At the PET-OMat-S (machine-learned potential) level, L11 NiCu shows a volume per atom of 11 Å³/atom. According to GFN1-xTB (tight binding), PbGe9 (space group Imm2) has a volume per atom of 26 Å³/atom. According to MACE-MPA-0 (machine-learned potential), V3Al2N (space group P4132) (+3% biaxial strain in the (001) plane) has a volume per atom of 13 Å³/atom. Measurements on unstrained Ta5N6 (P63/mcm) find a volume of 10.92 Å³/atom (diffraction). At the PET-MAD-S 1.6 (machine-learned potential) level, Ta5N6 (space group P63/mcm) ((0001)-plane biaxial strain: -1%) shows a volume per atom of 11 Å³/atom. According to rev-vdW-DF2, MoSbS3 (space group P3m1) has a volume per atom of 21 Å³/atom. At the r2SCAN meta-GGA level, InSc2YN4 (space group P2/m) (+0.5% axial strain in the [001] direction) shows a volume per atom of 13 Å³/atom. According to PW91, GaInSb2 (space group P3m1) ((0001)-plane biaxial strain: -2%) has a volume per atom of 32 Å³/atom. At the MACE-MPA-0 (machine-learned potential) level, ZrNiSi2 (space group Pmn21) (-1.5% biaxial strain in the (010) plane) shows a volume per atom of 14 Å³/atom. At the PBE+D3(BJ) level, WTaSe2Te2 (space group P-6m2) ((0001)-plane biaxial strain: +1.5%) shows a volume per atom of 23 Å³/atom. According to PET-MAD-S 1.6 (machine-learned potential), Sr2NaSiBr (space group P4mm) has a volume per atom of 43 Å³/atom. According to r2SCAN+rVV10, Ge2InSbTe5 (space group P3m1) (+0.8% uniaxial strain along [1-100]) has a volume per atom of 30 Å³/atom. At the MACE-MPA-0 (machine-learned potential) level, NbBiLi2O6 (space group R3) shows a volume per atom of 12 Å³/atom. At the vdW-DF-C09 level, GaAuHf (space group P-6m2) ((0001)-plane biaxial strain: +3%) shows a volume per atom of 18 Å³/atom. According to DFT (PBE), NbTi5 (space group Pmmm) has a volume per atom of 17 Å³/atom. According to MACE-MPA-0 (machine-learned potential), Zr3Ba (space group Fm-3m) has a volume per atom of 27 Å³/atom. At the DFT (PBE) level, Zr2PbBaO6 (space group Pmm2) (-2.4% axial strain in the [100] direction) shows a volume per atom of 15 Å³/atom. According to DFT-LDA, InSe (space group Pnma) has a volume per atom of 25 Å³/atom. At the DFT (PBE) level, In2O (space group Pn-3m) shows a volume per atom of 23 Å³/atom. According to PET-MAD-S 1.6+D3(BJ) (machine-learned potential), MoWS2Se2 (space group P-3m1) (-0.5% axial strain in the [1-100] direction) has a volume per atom of 19 Å³/atom. In experiments on MgS (Fm-3m), the volume is 17.61 Å³/atom (diffraction). According to DFT (PBE), MgS (space group P63mc) has a volume per atom of 23 Å³/atom. According to DFT (PBEsol), NiTi3Si4 (space group Pm) has a volume per atom of 14 Å³/atom. According to rev-vdW-DF2, anti-K2NiF4-type Ca4P2O has a volume per atom of 22 Å³/atom. According to DFT (PBEsol), Te2Nb2O9 (space group Fdd2) has a volume per atom of 14 Å³/atom. In experiments on FePt3 (Pm-3m), the volume is 14.42 Å³/atom (diffraction). According to EAM (force field), FePt3 (space group C2/m) has a volume per atom of 14 Å³/atom. According to PW91, Pt5CoPdMn (space group Pmm2) has a volume per atom of 15 Å³/atom. At the PBE+D3(BJ) level, 1T-HfSe2 shows a volume per atom of 24 Å³/atom. Measurements on unstrained BaSe3 (P-421m) find a volume of 28.15 Å³/atom (diffraction). At the DFT (PBEsol) level, BaSe3 (space group P-421m) (-3% axial strain in the [100] direction) shows a volume per atom of 27 Å³/atom. Measurements on GeS2 (I-42d) find a volume of 22.88 Å³/atom (diffraction). At the RPBE+D3 level, GeS2 (space group P42/nmc) shows a volume per atom of 23 Å³/atom. At the r2SCAN meta-GGA level, VNb3Ta2N6 (space group P3m1) (P3m1 site ordering, fraction of unlike pairs = 0%) shows a volume per atom of 10 Å³/atom. According to r2SCAN meta-GGA, In3AlO6 (space group R3) (+0.5% biaxial strain in the (11-20) plane) has a volume per atom of 12 Å³/atom. At the PET-OMat-S+D3(BJ) (machine-learned potential) level, SnZrS3Se (space group P3m1) (+1.5% axial strain in the [1-100] direction) shows a volume per atom of 23 Å³/atom. At the DFT-LDA level, ZnHgTe2 (space group P3m1) ((0001)-plane biaxial strain: +1.5%) shows a volume per atom of 31 Å³/atom.